Computed values

We ran r²SCAN+U on Na3Dy4Cu24PdO32 [Imm2] and found that its mean atomic volume is 10.8 A^3/atom.
When HfN3Sc2 [Immm, no. 71] is calculated with DFT (r2SCAN), the mean atomic volume is 11.4 A^3/atom.
We ran r²SCAN+rVV10 on GaAlSe3 [Pnma] and found that its mean atomic volume is 23.9 A^3/atom.
We ran DFT (r2SCAN) on AsPPd [P213, no. 198] and found that its mean atomic volume is 17.0 A^3/atom.
When NH4Mg3AlSi3O10(OH)2 [P21] is calculated with hybrid DFT (HSE06), the mean atomic volume is 10.0 A^3/atom.
We ran HSE06+D3 on AlLiSeTe [Pna21, no. 33] and found that its mean atomic volume is 24.8 A^3/atom.
When stannite CdCu2S4Sn is calculated with r²SCAN+rVV10, the mean atomic volume is 20.9 A^3/atom.
We ran DFT (r2SCAN) on InN2Zr2 [P4/nmm, no. 129] and found that its mean atomic volume is 15.9 A^3/atom.
When Ti2GeSi [P21/m] is calculated with DFT (r2SCAN), the mean atomic volume is 15.3 A^3/atom.
We ran r²SCAN+rVV10 on GeLa2SrTe2 [P-3m1, no. 164] and found that its mean atomic volume is 33.9 A^3/atom.
When Ag2BaSe4Si [I-42m, no. 121] is calculated with r²SCAN+rVV10, the mean atomic volume is 25.7 A^3/atom.
We ran r²SCAN+rVV10 on Pb4ZrTiO12 [Cmmm] and found that its mean atomic volume is 13.1 A^3/atom.
We ran r²SCAN+rVV10 on ordered Mg0.5Zn0.5As [P212121, no. 19] and found that its mean atomic volume is 20.5 A^3/atom.
We ran HSE06+D3 on Cd(OH)F [P212121] and found that its mean atomic volume is 11.3 A^3/atom.
When Nd2Se3 [Pnma] is calculated with DFT (r2SCAN), the mean atomic volume is 26.9 A^3/atom.
We ran DFT (r2SCAN) on IrPd2Te3 [Pnma, no. 62] and found that its mean atomic volume is 21.4 A^3/atom.
We ran DFT (r2SCAN) on ScVC [C2/m] and found that its mean atomic volume is 13.7 A^3/atom.
When (H3O)8NiSn3Cl24·32H2O [P-1] is calculated with r²SCAN+rVV10, the mean atomic volume is 10.9 A^3/atom.
We ran r²SCAN+rVV10 on PbTiO4 [Cmm2] and found that its mean atomic volume is 12.2 A^3/atom.
We ran DFT (r2SCAN) on B4La5N9 [Pbcm, no. 57] and found that its mean atomic volume is 13.2 A^3/atom.
When N7Zr8 [C2/m, no. 12] is calculated with DFT (r2SCAN), the mean atomic volume is 12.9 A^3/atom.
When C4NTi5 [I4/m, no. 87] is calculated with DFT (r2SCAN), the mean atomic volume is 10.0 A^3/atom.
Experimentally, CaO4W (I41/a) has a volume of 13.03 Å³/atom (diffraction). We ran DFT (r2SCAN) on CaO4W [P2/c, no. 13] and found that its mean atomic volume is 12.7 A^3/atom.
When NiPd3 [P4/nmm, no. 129] is calculated with DFT (r2SCAN), the mean atomic volume is 13.9 A^3/atom.